r2SCAN-L predicts that tetragonal Gd$_{2}$MoO$_{2}$ (space group #139) (+2% strain along the [001] axis, no transverse cell relaxation) has a net magnetization of 3.6 μB per atom.
PBEsol+U+SOC gives tetragonal GdSn$_{3}$ (space group #123) (-0.5% strain applied along the [110] axis) a net magnetization of 0.0 μB per atom.
rev-vdW-DF2 gives KFeO3 (space group Pm-3m) (on the lattice of KOsO3) a net magnetization of 0.9 μB per atom.
HSE06 gives trigonal Cr$_{2}$PdTe$_{6}$ (space group #162) (pressurized to 2 GPa) a net magnetization of 0.6 μB per atom.
HISS predicts that monoclinic TiTaO$_{4}$ (space group #13) has a net magnetization of 0.2 μB per atom.
PBEsol gives NiTi (space group P31m) (+2% uniaxial strain along [0001], other dimensions held) a net magnetization of 0.0 μB per atom.
optB88-vdW+SOC gives trigonal Fe$_{3}$Ni$_{2}$ (space group #164) a net magnetization of 1.9 μB per atom. Experiment gives Fe0.6Ni0.4 (alloy, Fm-3m) a saturation moment per atom of 1.8 μB (experimental value quoted from Swartzendruber et al.).
rev-vdW-DF2 predicts that trigonal VSnS$_{2}$Se$_{2}$ (space group #164) (lattice fixed to that of NbSnS$_{2}$Se$_{2}$) has a net magnetization of 0.2 μB per atom.
r²SCAN predicts that cubic LiFe$_{3}$C (space group #221) has a net magnetization of 1.6 μB per atom.
LDA gives cubic PuTl$_{3}$ (space group #221) (+4.5% (111) biaxial strain) a net magnetization of 0.0 μB per atom.
PBEsol+SOC gives tetragonal Mn$_{2}$Zn$_{2}$N (space group #123) (remark: doubtful) a net magnetization of 0.8 μB per atom.
PBEsol predicts that gamma-MnS (space group P63mc) (at 6 GPa) (remark: not the ground state) has a net magnetization of 0.0 μB per atom.
OFR2 gives tetragonal CoCu$_{8}$ (space group #139) a net magnetization of 0.2 μB per atom.
EV93 predicts that orthorhombic UIrSi (space group #62) ((001)-plane biaxial strain: +1.5%, cell clamped out of plane) has a net magnetization of 0.5 μB per atom.
r²SCAN predicts that tetragonal NbFe$_{2}$Ni$_{5}$ (space group #139) (lattice fixed to that of CrFe$_{2}$Ni$_{5}$) (remark: doubtful: it relaxed to a cell whose proportions differ from the given one's by over 8%) has a net magnetization of 0.8 μB per atom.
r²SCAN gives hexagonal CeZnCd (space group #194) a net magnetization of 0.5 μB per atom.
PBEsol predicts that cubic FeNbF$_{6}$ (space group #225) (pressurized to 1.5 GPa) has a net magnetization of 0.4 μB per atom.
r²SCAN gives tetragonal Co$_{2}$RhNi$_{2}$Al$_{5}$ (space group #99) (remark: doubtful) a net magnetization of 0.2 μB per atom.
PBEsol predicts that orthorhombic TiMo$_{2}$Co (space group #44) (AFM ↑↓↑↓) has a net magnetization of 0.0 μB per atom.
BEEF-vdW predicts that hexagonal FeNi$_{7}$ (space group #187) has a net magnetization of 0.9 μB per atom.
r2SCAN+rVV10 predicts that tetragonal Co$_{5}$CuAl$_{4}$ (space group #123) (pressurized to 5 GPa) has a net magnetization of 0.2 μB per atom.
PBEsol gives WMnSr₂O₆ (space group P2₁/c) (+1.6% biaxial strain in the (100) plane) (remark: not the ground state) a net magnetization of 0.5 μB per atom.
r²SCAN gives trigonal BaSm$_{2}$Se$_{3}$ (space group #164) a net magnetization of 2.0 μB per atom.
PBEsol+SOC gives cubic FeCo$_{7}$ (space group #225) a net magnetization of 1.7 μB per atom.